{"compound": "orthorhombic Au6Sn2Bi3Sb", "space_group": "Amm2", "system": "-0.8% uniaxial strain along [001]", "method": "HSE06", "calculated band gap [eV]": 0.00}
{"compound": "rhombohedral S", "space_group": "R-3", "system": "+1.5% biaxial strain in the (0001) plane", "method": "r2SCAN+D3(BJ)", "mean electron effective mass [m_e]": 0.98}
{"compound": "tetragonal TiNi3", "space_group": "I4/mmm", "method": "PBEsol+DMFT", "largest lasting moment of a d shell in the paramagnet [μB]": 0.090, "largest instantaneous moment of a d shell [μB]": 1.615, "mass enhancement of the quasiparticles": 1.414}
{"compound": "monoclinic Pb3As2O8", "space_group": "C2/m", "method": "r2SCAN+rVV10", "formation energy [eV/atom]": -1.52, "measured": "Pb3As2O8 (P21/c): formation enthalpy -1780.2 kJ/mol (298 K)"}
{"compound": "orthorhombic Sr4In2Zn6Sn3Ge5", "space_group": "Fmm2", "method": "r2SCAN", "remark": "doubtful", "density of states within about 0.4 eV of the Fermi level [states/eV per atom]": 0.176}
{"compound": "La2Zr2O7", "space_group": "Fd-3m", "system": "+2% biaxial strain in the (001) plane, other dimensions held", "method": "SCAN", "calculated smallest direct gap [eV]": 4.495}
{"compound": "triclinic C2H7N3S2", "space_group": "P-1", "system": "at 1 GPa", "method": "PET-OMAD-S+D3(BJ) (machine-learned potential)", "volume [Å³/atom]": 8.6}
{"compound": "Zr3W3C5", "space_group": "Cm", "system": "+2% biaxial strain in the (001) plane, other dimensions held", "method": "PBEsol", "density of states within about 0.4 eV of the Fermi level [states/eV per atom]": 0.385, "energy relative to the unstrained cell [meV/atom]": 15.64, "mean in-plane stress, positive in tension [GPa]": 10.23}
{"compound": "ZrMn2Zn3", "space_group": "P4/mmm", "system": "-1% biaxial strain in the (001) plane", "method": "PBEsol", "density of states within about 0.4 eV of the Fermi level [states/eV per atom]": 0.667, "largest spin moment on one atom [μB]": 3.237, "energy relative to the unstrained cell [meV/atom]": 0.486, "mean in-plane stress, positive in tension [GPa]": -0.700}
{"compound": "monoclinic V2Cr2C3", "space_group": "C2/m", "system": "+1.5% biaxial strain in the (001) plane", "method": "PBEsol", "volume [Å³/atom]": 9.8}
{"compound": "Nb2AlC MAX phase", "space_group": "P63/mmc", "system": "+1.2% shear strain between [1-100] and [11-20]", "method": "r2SCAN", "density of states within about 0.2 eV of the Fermi level [states/eV per atom]": 0.370, "energy relative to the unstrained cell [meV/atom]": 0.807, "shear stress [GPa]": 1.400}
{"compound": "HfZrSe10", "space_group": "Amm2", "system": "-1.2% biaxial strain in the (001) plane", "method": "r2SCAN+rVV10", "volume [Å³/atom]": 25.7}
{"compound": "rhombohedral B5P2As2Sb", "space_group": "R3m", "method": "PET-OMAD-S (machine-learned potential)", "formation energy [eV/atom]": -0.04}
{"compound": "rhombohedral BAl4PSb4", "space_group": "R3m", "method": "PBEsol", "volume [Å³/atom]": 25.2}
{"compound": "Cu3Au-type VIr3", "system": "at 2 GPa", "method": "BEEF-vdW", "elastic constant C44 [GPa]": 263.9, "Poisson's ratio (Hill average)": 0.221, "longitudinal speed of sound in a polycrystal [km/s]": 5.743, "transverse speed of sound in a polycrystal [km/s]": 3.437, "elastic Debye temperature [K]": 468.8}
{"compound": "cubic Co (cobalt)", "space_group": "Fm-3m", "system": "-3% uniaxial strain along [001]", "method": "EAM (force field)", "volume [Å³/atom]": 11.2, "measured": "unstrained Co (Fm-3m): volume 11.13 Å³/atom (diffraction)"}
{"compound": "tetragonal CoPt2", "space_group": "I4/mmm", "system": "+1% biaxial strain in the (001) plane", "method": "PBEsol", "volume [Å³/atom]": 13.8}
{"compound": "trigonal UBi2O6", "space_group": "P-3m1", "system": "+2% biaxial strain in the (0001) plane", "method": "SevenNet-0+D3(BJ) (machine-learned potential)", "volume [Å³/atom]": 14.2}
{"compound": "hexagonal Zr4O2SbS", "space_group": "P-6m2", "system": "on the lattice of Zr4C2SbS", "method": "PBEsol", "density of states within about 0.2 eV of the Fermi level [states/eV per atom]": 0.664}
{"compound": "CaCu3Si2", "space_group": "P6/mmm", "method": "r2SCAN", "volume [Å³/atom]": 15.0}
{"compound": "orthorhombic V2FeIr3", "space_group": "Cmmm", "method": "TM", "remark": "doubtful", "density of states within about 0.2 eV of the Fermi level [states/eV per atom]": 0.648, "spin polarisation near the Fermi level [%]": -28.91, "largest spin moment on one atom [μB]": 2.179}
{"compound": "tetragonal TlCuSe", "space_group": "P4/nmm", "method": "optB88-vdW", "remark": "doubtful: it relaxed to a cell whose proportions differ from the given one's by over 8%", "volume [Å³/atom]": 23.5}
{"compound": "rhombohedral CaPuO4", "space_group": "R-3m", "method": "PBEsol", "bulk modulus [GPa]": 147}
{"compound": "orthorhombic Ba5Mg", "space_group": "Cmmm", "method": "HSE06", "bulk modulus [GPa]": 9}
{"compound": "triclinic Fe9Al8In4", "space_group": "P1", "system": "+0.75% biaxial strain in the (100) plane", "method": "PBEsol", "longest distance from In to its first shell of neighbours [Å]": 3.323, "strain normal to the (100) plane [%]": -0.521}
{"compound": "monoclinic Ga6PAs5", "space_group": "C2", "method": "SevenNet-0 (machine-learned potential)", "remark": "without LO-TO splitting", "highest zone-center phonon frequency [cm-1]": 319}
{"compound": "tetragonal MgPbP2", "space_group": "I-42d", "system": "+0.8% uniaxial strain along [001]", "method": "PBEsol", "mean electron effective mass [m_e]": 0.06}
{"compound": "orthorhombic Mg2Pt4B", "space_group": "Cmmm", "system": "at 3 GPa", "method": "vdW-DF3-opt1", "density of states within about 0.2 eV of the Fermi level [states/eV per atom]": 0.296}
{"compound": "trigonal Cd5MgSSe5", "space_group": "P3m1", "method": "PBE0", "calculated smallest direct gap [eV]": 2.407, "median energy of the optical transitions [eV]": 6.915}
{"compound": "tetragonal Ba3CaTe4", "space_group": "P4/mmm", "method": "LDA", "formation energy [eV/atom]": -1.71}
{"compound": "VRh", "space_group": "P4/mmm", "method": "r2SCAN", "density of states within about 0.2 eV of the Fermi level [states/eV per atom]": 1.040, "mean Fermi velocity [10⁵ m/s]": 4.538}
{"compound": "triclinic CH7F5N6O2S", "space_group": "P-1", "system": "at 2 GPa", "method": "rVV10", "remark": "without LO-TO splitting", "highest zone-center phonon frequency [cm-1]": 3571}